Calculated properties

Within r2SCAN, Ba3MgSi2O8 in P-3m1 is found to have a crystal density of 5.18 g/cm³, a decomposition energy ΔE_d (compound minus competing phases) of 5 meV/atom and an atomization energy per atom of 6.07 eV per atom. Within r²SCAN+rVV10, Cu2ReBr6 in Pnn2 is found to have a net spin moment of 0.00 Bohr magnetons per atom. The (110) facet of MgPt2Al in Fm-3m (slab: large) was studied in learned potential, on a structure that it relaxed and DFT didn't, where its machine-learning force field (MLFF) adsorption energy ΔE_ads of C at a geometry relaxed only with the MLFF equals 3.03 eV, its machine-learning force field (MLFF) adsorption energy ΔE_ads of O at a geometry relaxed only with the MLFF equals -0.17 eV and its MLIP adsorption energy of CO at the MLIP-relaxed geometry, without DFT relaxation equals -0.81 eV. Ba16Cu7ThHfTe7O48 in P4/mmm was studied in r²SCAN+U, where its E_f equals -2.29 eV per atom. MgZnS2 in Pna21 was studied in r2SCAN, where its atomic volume equals 21.1 A^3/atom. CaAlSbTe in P63mc was studied in HSE06, where its calculated min. direct gap equals 1.73 eV and its calculated SOC-corrected band gap equals 1.28 eV. Within r²SCAN+rVV10, the (20-21) facet of LiSrAs in P6_3/mmc (remark: perhaps lowered by a distortion) is found to have a surface energy per unit area of 0.91 J m⁻². Within r2SCAN, SrLaBiZnO6 in P2_1 is found to have a net spin moment of 0.00 Bohr magnetons per atom. The (010) facet of Sb4TeSe5 in P2_1/c was studied in r²SCAN+rVV10, where its ionisation energy equals 5.24 eV. Ag8Al7MoF32 in P-1 was studied in r2SCAN, where its G equals 24 GPa and its elastic modulus equals 63 GPa. Ag2SnF6 in P-31m was studied in r²SCAN+rVV10, where its net spin moment equals 0.00 Bohr magnetons per atom. The (0001) facet of MgH2 in P-3m1 was studied in r²SCAN+rVV10, where its surface energy per unit area equals 0.09 J m⁻². Within r2SCAN, Zr3Rh4Si4 in Immm is found to have a calculated VBM–CBM gap of 0.00 eV. Within HSE06+D3, Sc2GaAlO6 in R3m is found to have an atomic volume of 10.5 A^3/atom. Within r²SCANh, Sr16Ti7IrO31F in P4mm is found to have a net spin moment of 0.00 Bohr magnetons per atom. Ge5Si3 in P-43m was studied in r2SCAN, where its shallow-donor binding energy in the hydrogenic effective-mass approximation equals 8.3 meV, its donor Bohr radius equals 62.8 Å and its ε_static (point-charge screening) equals 13.8. Within r2SCAN, the (10-14) facet of Na3CuTa3NbO12 in R3 (remark: may be polar) is found to have a surface energy per unit area of 1.02 J m⁻². TbNi3B2 in P6/mmm was studied in r2SCAN, where its E_f equals -0.47 eV per atom. K12(AsO5)(AsO4)3 in P1 was studied in r²SCAN+rVV10, where its atomic volume equals 17.3 A^3/atom. NiAlO(AsO4) in Pnma was studied in r²SCAN+U, where its K_0 equals 159 GPa. Within r²SCAN+rVV10, CdBeTe2 in I-42d is found to have an atomic volume of 27.8 A^3/atom. Cu5Au4Si in Cmmm was studied in r2SCAN, where its E_f equals -0.03 eV per atom. The (10-2) surface of Y3MgONSe3 in P21/m was studied in r²SCAN+rVV10 (remark: may be polar), where its surface energy per unit area equals 0.91 J m⁻². AuI in Cmcm was studied in rev-vdW-DF2, where its atomic volume equals 30.9 A^3/atom. When AuI (P42/ncm) is measured, the volume is 32.48 Å³/atom (diffraction). CeY11Co35GaB24 in Cm was studied in r2SCAN, where its atomic volume equals 10.8 A^3/atom. Within r2SCAN, Pr4Ni25 in R-3m is found to have a crystal density of 8.82 g/cm³, a decomposition energy ΔE_d (compound minus competing phases) of 40 meV/atom and a D(E_F) of 0.84 per eV per atom. Na2BiSbO6 in R3 was studied in HSE06, where its calculated VBM–CBM gap equals 3.33 eV. Within r2SCAN, the (011) surface of RhGe in Pnma is found to have a surface energy per unit area of 1.34 J m⁻². Al2VO4(PO4) in C2 was studied in r2SCAN, where its E_f equals -2.83 eV per atom. Within r²SCANh, La3AuMo6O24 in P1 is found to have an E_f of -2.36 eV per atom. LiPa3O8 in I4/mmm was studied in r2SCAN, where its G equals 72 GPa and its elastic modulus equals 192 GPa. Hf2Ti2N3 in R-3m was studied in r2SCAN, where its E_f equals -1.69 eV per atom.